Simulation summary

A neutral Sr interstitial in BaSrMn2O5 [P4/mmm] (36-atom cell, from the pure elements) was studied in r2SCAN (remark: not the ground state), where its defect formation energy equals 3.28 eV.
Y3C2(11-20) surface [R-3m] (5.4 Å film) was studied in PBEsol, where its workfunction equals 2.95 eV.
Within PBEsol, neutral Ga_Mg (next to 12 Mg) in Mg14GaSn [P-6m2] (32-atom cell, from the pure elements) is found to have a defect formation energy of -0.38 eV.
Rb2PdH2(110) surface [I4/mmm] (9.0 Å film) was studied in HSE06 (remark: doubtful: it includes the strain energy of another functional's geometry), where its E_surf equals 0.17 J/m2.
Mn substituting for Sn in pyrite-type SnO2 [Pa-3] (1 in 16) was studied in LDA, where its total spin moment per cell equals 3 μB and its maximum site-projected spin moment equals 2.963 μB.
CoPtNiAl [R3m] was studied in PBEsol, where its longitudinal sound velocity vl (polycrystalline) equals 5.275 km s⁻¹, its aggregate shear-wave velocity VS equals 2.762 km s⁻¹ and its θD from the mean sound velocity equals 395.4 K.
Within WC, Bi_Pb in Heusler ScPd2Pb (25% Bi) is found to have a density of states within about 0.4 eV of the Fermi energy of 0.476 states/eV per atom.
Cd_In (site 2 of 3) in Ba2Pd3AgIn4 [C222] (1 in 12) was studied in r2SCAN, where its unit cell dimension a equals 6.943 Å, its b equals 6.924 Å, its lattice parameter c equals 10.50 Å, its avg. dopant–NN distance (4 neighbors) equals 2.792 Å and its atomic volume change ΔΩ/Ω0 equals -0.049 %.
Within HSE03+SOC, the (100) surface of Nb2W2Mo3 [C2/m] (9.9 Å film) (remark: doubtful: it includes the strain energy of another functional's geometry) is found to have an E_surf of 3.39 J/m2.
Within HISS, Zr2S(11-20) surface [P-3m1] (10.6 Å film) is found to have a workfunction of 3.15 eV.
Within PBEsol, Hf2CoSb [P21/m] is found to have an atomic volume of 18.8 Å³/atom.
Within HSE12, RbKZn2P2(11-20) surface [P-3m1] (4.0 Å film) is found to have a calculated Eg^dir of 2.231 eV.
Se_P in V3P [Pm-3n] (1 in 8) was studied in r2SCAN, where its ΔE_sub equals 1.45 eV.
CoNiGe(10-10) surface [P-62m] (17.1 Å film) was studied in PBEsol (remark: doubtful), where its E_surf equals 2.05 J/m2.
Within vdW-DF-cx, ZnIn2 [Fm-3m] (remark: doubtful) is found to have a density of states within about 0.4 eV of the Fermi energy of 0.322 states/eV per atom.
Within LDA, RhCo2NiAl4(10-10) surface [R-3m] (3.5 Å film) is found to have a net spin moment of 0.01 μB per atom.
Within HSE06, the (100) surface of Pt4Pd3Sb [I4/mmm] (4.0 Å film) is found to have a calculated energy band gap of 0.00 eV.
Within HSE06, CaNbO4(110) surface [P-1] (7.5 Å film) is found to have a calculated Eg^dir of 4.540 eV.
Experimentally, Cu2ZnGeS4 (I-4) has a = 5.342, c = 10.51 Å (X-ray diffraction). kesterite copper zinc germanium sulfide [I-4] was studied in r2SCAN, where its unit cell dimension a equals 5.309 Å and its lattice parameter c equals 10.52 Å.
Neutral Vac_V in Ta3VN4 [P-6m2] (32-atom cell, from the pure elements) was studied in MS-B86bl (remark: doubtful), where its defect formation energy equals 3.95 eV.
Within HSE06, Ba2Pd6AlSb [R-3m] (remark: doubtful: it includes the strain energy of another functional's geometry) is found to have a formation energy from the elements of -0.84 eV/atom.
Within LDA, the (100) surface of HfCo2B2 [I4/mmm] (3.4 Å film) is found to have a workfunction of 4.51 eV.
Neutral V_Ti (11-fold site) in Ti6AuAs2 [P31m] (27-atom cell, from the pure elements) was studied in r²SCAN+SOC (remark: doubtful: it includes the strain energy of another functional's geometry), where its defect formation energy equals 1.67 eV.
Rb2Cd2OSe2(010) surface [C2/m] (8.5 Å film) was studied in r²SCAN+D4, where its ionization potential equals 4.63 eV.
Within r2SCAN, ScMo2Al4(101) surface [I4/mmm] (12.3 Å film) is found to have a workfunction of 4.59 eV.
MnFe2Pt8(100) surface [C2/m] (13.3 Å film) was studied in PBEsol, where its E_surf equals 2.32 J/m2.
S_O (next to 1 Cr, 2 Ni and 1 Zn) in ZnCrNiO4 [Imma] (1 in 16) was studied in r2SCAN, where its unit cell dimension a equals 5.862 Å, its b equals 5.897 Å, its lattice parameter c equals 8.440 Å, its avg. dopant–NN distance (4 neighbors) equals 2.205 Å and its atomic volume change ΔΩ/Ω0 equals 3.619 %.
GaAlN2(100) surface [Pca21] (8.2 Å film) was studied in HSE06@PBE, where its conduction band minimum below the vacuum level equals 3.16 eV.
In the lab, undoped MgSe (zinc blende, F-43m) shows a band gap of 4.05 eV (300 K). Mn_Mg in zincblende magnesium selenide (1 in 27) was studied in HSE06, where its calculated widest gap in the density of states around EF equals 3.372 eV, its calculated highest occupied to lowest unoccupied eigenvalue gap equals 3.372 eV, its total spin moment per cell equals 5 μB and its maximum site-projected spin moment equals 4.563 μB.
Within r²SCAN+D3(BJ), an atomically thin sheet of Sb6STe8 (remark: doubtful) is found to have a conduction band minimum below the vacuum level of 4.44 eV.
Within PBEsol, neutral Al_Sn (4-fold site) in La2Ir4AlSn3 [P-4m2] (30-atom cell, from the pure elements) is found to have a defect formation energy of -0.58 eV.
Within PBEsol, Si_Al in Sr2Al3Sn [R-3m] (1 in 12) is found to have a density of states within about 0.4 eV of the Fermi energy of 0.416 states/eV per atom.